Within PET-MAD-S 1.6 (machine-learned potential), orthorhombic TaNb2Al9 [Fmmm, no. 69] is found to have a G_Hill of 98.89 GPa, a VRH Young's modulus of 234.4 GPa, a Hill-averaged Poisson ratio of 0.185, a vL (polycrystal) of 6.906 km/s, a vt (polycrystal) of 4.292 km/s and an elastic-constant Debye temperature TD of 562.3 K.

orthorhombic AgAlO2 [Pna2_1, no. 33] (+1.5% [001] uniaxial strain) was studied in PBEsol, where its average volume per atom equals 13 Å^3/atom. As measured, unstrained AgAlO2 (Pna21) has a volume of 12.73 Å³/atom (diffraction).

monoclinic AgCuGa2Te3S [Cm, no. 8] was studied in r²SCAN+SOC (remark: doubtful: it includes the strain energy of another functional's geometry), where its enthalpy of formation equals -0.4 eV atom⁻¹.

Within PET-OMAD-S (machine-learned potential), orthorhombic In2B4N3P3 [C222, no. 21] is found to have an enthalpy of formation of -0.1 eV atom⁻¹.

hexagonal Zr3In [P6_3/mmc, no. 194] (at the lattice parameters of Ti3In) was studied in PBEsol, where its ρab (phonon-limited, 300 K) equals 63.19 micro-ohm cm, its phonon-limited resistivity along the c axis at 300 K equals 31.44 micro-ohm cm, its electron-phonon coupling parameter equals 0.433 and its electron mean free path at 300 K equals 6.389 nm.

Within r2SCAN, tetragonal BaTiO3 [P4mm] (-0.8% biaxial strain in the (110) plane) (remark: doubtful: two programs disagree under PBEsol) is found to have a distance from titanium to the furthest atom in its first coordination sphere of 2.249 Å.

trigonal Pb2CdI6 [P-31m, no. 162] (under biaxial strain of -1.5% in the (0001) plane) was studied in PET-OMAD-S+D3(BJ) (machine-learned potential) (remark: without LO-TO splitting), where its maximum zone-center phonon frequency (no LO-TO splitting) equals 128 cm-1.

Within vdW-DF3-opt2, CsBaHgSb [F-43m] is found to have an average volume per atom of 39 Å^3/atom.

tetragonal CaNiN [P4_2/mmc, no. 131] was studied in r2SCAN, where its ρab (phonon-limited, 300 K) equals 2.725 micro-ohm cm, its phonon-limited resistivity along the c axis at 300 K equals 118.3 micro-ohm cm, its electron-phonon coupling parameter equals 0.069 and its electron mean free path at 300 K equals 34.36 nm.

triclinic AuGaSe2 [P1, no. 1] was studied in rVV10, where its average volume per atom equals 25 Å^3/atom.

Within PBEsol, Zr2Nb2Zn [I4/mmm] is found to have an average volume per atom of 19 Å^3/atom.

Within GFN1-xTB (tight binding), rhombohedral Ga3AlBAs5 [R3m, no. 160] is found to have an elastic constant C44 of 27.47 GPa, a Hill-averaged Poisson ratio of 0.310, a theoretical Vickers hardness (Hv, empirical model) of 4.668 GPa, a vL (polycrystal) of 4.812 km/s, a vt (polycrystal) of 2.526 km/s and an elastic-constant Debye temperature TD of 303.4 K.

Within PBEsol+SOC, Mn2InSn [P4/mmm] (remark: not the ground state) is found to have a magnetic moment of 1.5 μB/atom.

Within SevenNet-l3i5+D3(BJ) (machine-learned potential), rhombohedral Ca2CdTeO6 [R3, no. 146] is found to have an average volume per atom of 13 Å^3/atom.

triclinic Ba2YLuO5 [P1, no. 1] was studied in LDA (remark: doubtful: it includes the strain energy of another functional's geometry), where its enthalpy of formation equals -3.4 eV atom⁻¹.

Within vdW-DF3-opt2, TiNbWAl [P4mm] (at 7.5 GPa) is found to have a density of electronic states g(E) within roughly 0.2 eV on either side of the Fermi level of 0.530 states/eV per atom and an average vF of 2.940 10⁵ m/s.

Within HSE06, rhombohedral GaAuBi2 [R3m, no. 160] is found to have a lowest ω_opt(Γ) (< 0 if imaginary) of 26.04 cm-1.

rhombohedral Cd3Zn2Se2Te3 [R3m, no. 160] (under biaxial strain of +1.5% in the (0001) plane, other dimensions fixed) was studied in HSE06, where its average nearest-neighbor distance equals 2.661 Å, its min. Se–1NN distance equals 2.481 Å and its distance from selenium to the furthest atom in its first coordination sphere equals 2.713 Å.

Within PBEsol, tetragonal MoCr7 [I4/mmm, no. 139] (under biaxial strain of -1% in the (001) plane) (remark: without LO-TO splitting) is found to have a maximum zone-center phonon frequency (no LO-TO splitting) of 333 cm-1.

hexagonal VSe2 [P6_3mc, no. 186] (at the lattice parameters of VS2) was studied in rVV10+SOC, where its theoretical energy gap equals 0.0 eV.

Within DSH, tetragonal NaBiS2 [I4_1/amd, no. 141] is found to have a theoretical direct band gap of 1.134 eV. As measured, NaBiS2 (alloy, Fm-3m) has a band gap of 1.4 eV (nanostructure, optical absorption).

monoclinic BaBiO3 [C2/m, no. 12] (under biaxial strain of -2% in the (001) plane) was studied in HSE06, where its theoretical direct band gap equals 1.793 eV.

Mn2AlB2 MAB phase [Cmmm, no. 65] was studied in LDA, where its magnetic moment equals 0.0 μB/atom.

Within PBEsol, tetragonal GaAl2N3 [I4/mmm, no. 139] (under biaxial strain of -2.4% in the (001) plane) (remark: without LO-TO splitting) is found to have a maximum zone-center phonon frequency (no LO-TO splitting) of 695 cm-1.